First-principles data

| crystal | space group | method | volume per atom [A^3/atom] | expt. |
|---|---|---|---|---|
| Ca13Pb2Ti15Tc2O48 | P1, no. 1 | r2SCAN | 11.3 | - |
| Y6Zr3O13Cl2F2 | R-3m, no. 166 | r²SCAN+rVV10 | 13.8 | - |
| Sr3AlN3 | P21/c | r²SCAN+rVV10 | 16.8 | - |
| Cr3MnFe4Al8Si8 | Cmm2, no. 35 | r2SCAN | 12.1 | - |
| ZnS | Cmcm, no. 63 | rev-vdW-DF2 | 22.6 | ZnS (4-layer polytype, P63mc): volume 19.81 Å³/atom (diffraction) |
| LiSr2AlAs2Se | P2/m, no. 10 | r2SCAN | 25.1 | - |
| Ca2IrN | Cmcm, no. 63 | LDA | 17.8 | - |
| LiGaAl2O2N2 | P-4m2, no. 115 | HSE06 | 10.4 | - |
| FeAlSi | I4mm, no. 107 | r2SCAN | 12.1 | - |
| Pd7Se6 | Pm-3m, no. 221 | r2SCAN | 19.0 | - |
| Zn2SnO4 | P4122, no. 91 | HSE06 | 11.6 | - |
| TlYSe2 | R-3m, no. 166 | r2SCAN | 29.1 | - |
| NbV5C3 | C2/m | r2SCAN | 11.6 | - |
| SrTa4O11 | P6322, no. 182 | r2SCAN | 13.1 | volume 13.05 Å³/atom (295 K, diffraction) |
| Y2CI2 | P-3m1, no. 164 | r²SCAN+rVV10 | 27.0 | - |
| RbHf2ZrNbN5 | R3m, no. 160 | r2SCAN | 13.2 | - |